HSE06@PBE run on MoSe2, two-dimensional structure, biaxially strained in-plane by -1% finished: calculated widest gap near the Fermi level = 2.061 eV, calculated gap between filled and empty levels = 2.061 eV
GGA-PBEsol run on orthorhombic ordered Cd0.5Zn0.5S0.5Se0.5 (Pmm2), Cu-on-Zn substitution, +0.75% biaxial strain in the (100) plane ({100} in the parent tetragonal cell), 1/8 doping finished: calculated widest gap near the Fermi level = 0.709 eV, calculated gap between filled and empty levels = 0.000 eV [experiment: Cd0.5Zn0.5S0.5Se0.5 (wurtzite, P63mc): band gap = 2.45 eV (film, 300 K, optical transmission)]
DFT-LDA run on defect chalcopyrite CdAl2S4 (I-4), neutral vacant Al site (site 1 of 2), 35-atom supercell finished: calculated widest gap near the Fermi level = 1.321 eV, calculated gap between filled and empty levels = 0.000 eV [experiment: undoped CdAl2S4 (I-4): band gap = 3.94 eV (single crystal, 85 K, transmittance and reflectance)]
GGA-PBEsol run on NaCrSe2 (R-3m), Te substituting for Se, 1 in 14 finished: calculated widest gap near the Fermi level = 0.711 eV, calculated gap between filled and empty levels = 0.711 eV
HSE06 hybrid DFT run on monoclinic ordered PbZr0.5Ti0.5O3 (Cm), neutral vacant O site (next to 1 Ti and 1 Zr), 30-atom supercell finished: calculated widest gap near the Fermi level = 1.718 eV, calculated gap between filled and empty levels = 1.559 eV
GGA-PBE run on GeBiInTe4, Zr-on-Bi substitution in a sheet, in-plane ε_xx = ε_yy = +1%, 1/4 substitution finished: calculated widest gap near the Fermi level = 0.315 eV, calculated gap between filled and empty levels = 0.000 eV
HSE06 hybrid DFT run on SnSi5C6 (P3m1), P substituting for C (site 6 of 6), 5.56% P finished: calculated widest gap near the Fermi level = 1.307 eV, calculated gap between filled and empty levels = 0.000 eV, net spin moment of the cell = 0.997 μB, largest spin moment on one atom = 0.034 μB
PBE+D3(BJ) run on trigonal ordered In0.5Ga0.5Se (P-3m1), biaxially strained by -1.2% in the (0001) plane finished: calculated widest gap near the Fermi level = 0.687 eV, calculated gap between filled and empty levels = 0.687 eV
BLYP run on Mg2CdZn3O6 (R3), neutral Mg interstitial, 24-atom cell finished: calculated widest gap near the Fermi level = 1.044 eV, calculated gap between filled and empty levels = 0.113 eV
AM05 run on beta-Si3N4, neutral Li interstitial, 42-atom supercell finished: calculated widest gap near the Fermi level = 4.151 eV, calculated gap between filled and empty levels = 0.000 eV [experiment: undoped Si3N4 (amorphous): band gap = 5.0 eV (stoichiometric)]
PBE+D3(BJ) run on trigonal ordered Ga0.75Al0.25N (P3m1) finished: calculated widest gap near the Fermi level = 2.124 eV, calculated gap between filled and empty levels = 2.124 eV [experiment: Ga0.75Al0.25N (alloy, P63mc): band gap = 3.95 eV (film, 106 nm, 300 K, spectroscopic ellipsometry)]
r²SCAN+D3(BJ) run on monoclinic Ga7P5As2 (Cm) finished: calculated widest gap near the Fermi level = 1.714 eV, calculated gap between filled and empty levels = 1.714 eV
DFT-LDA run on orthorhombic ordered W0.25Mo0.75S2 (Pmm2), Cr-on-Mo substitution (site 3 of 3), 16.7% Cr doping (remark: doubtful) finished: calculated widest gap near the Fermi level = 0.567 eV, calculated gap between filled and empty levels = 0.567 eV
PBE0@PBE run on trigonal Cd3S2Se (P31m) finished: calculated widest gap near the Fermi level = 2.669 eV, calculated gap between filled and empty levels = 2.669 eV
GGA-PBE run on monoclinic ordered CdSe0.2Te0.8 (Cm), S-on-Te substitution (site 3 of 4), 1 out of 12 finished: calculated widest gap near the Fermi level = 0.476 eV, calculated gap between filled and empty levels = 0.476 eV [experiment: undoped CdSe0.2Te0.8 (alloy, F-43m): band gap = 1.43 eV (photoluminescence)]
r2SCAN meta-GGA run on tetragonal SrCd2PAs (P4mm), Ag-on-Cd substitution, 8.33% Ag doping finished: calculated widest gap near the Fermi level = 1.119 eV, calculated gap between filled and empty levels = 0.000 eV